Computed values

PBE gives B1 NbC a density of electronic states g(E) within roughly 0.2 eV on either side of the Fermi level of 0.372 states/eV per atom, a mean Fermi velocity ⟨vF⟩ of 8.016 10⁵ m/s, an isotropically averaged Drude plasma energy of 7.452 eV and a ρ × λ (directional average) of 7.166 10⁻¹⁶ Ω m². r2SCAN predicts that ordered Sc0.5In0.5N (P3m1) (-2% biaxial strain in the (0001) plane) has a minimum optical phonon frequency ω_min at the Γ point (imaginary modes negative) of 116.6 1/cm and an ε∞ (isotropic average) of 6.193. PBEsol predicts that Pb2TiSnO6 (I4mm) (+1% uniaxial strain along [100]) has a lattice parameter c of 8.053 Å, a mass per unit volume of 8.656 g/cm3, a mean nearest-neighbour (NN) spacing of 2.079 Å, a shortest center-to-vertex distance in the Ti coordination polyhedron of 1.875 Å, a longest Ti bond length in the first coordination shell of 2.034 Å and a mean transverse strain ε_trans of -0.294 %. EAM (force field) gives bcc Ta a V/N of 18.0 Å^3/atom. Experimentally, it has a volume of 18.01 Å³/atom (diffraction). PBE gives PbSiCSn (P3m1) an enthalpy of formation of 0.63 eV per atom. PET-MAD-S 1.6 (machine-learned potential) gives VN (P-6m2) (on the lattice of NbN) a minimum optical phonon frequency ω_min at the Γ point (imaginary modes negative) of 183.6 1/cm. PBEsol+U gives MgCd3Zn2O6 (Cm) an average electron effective mass of 0.13 m_0. PBE gives ordered In0.5Al0.5As0.5P0.5 (Pmm2) (on the lattice of InGaAsP) a minimum optical phonon frequency ω_min at the Γ point (imaginary modes negative) of 80.29 1/cm.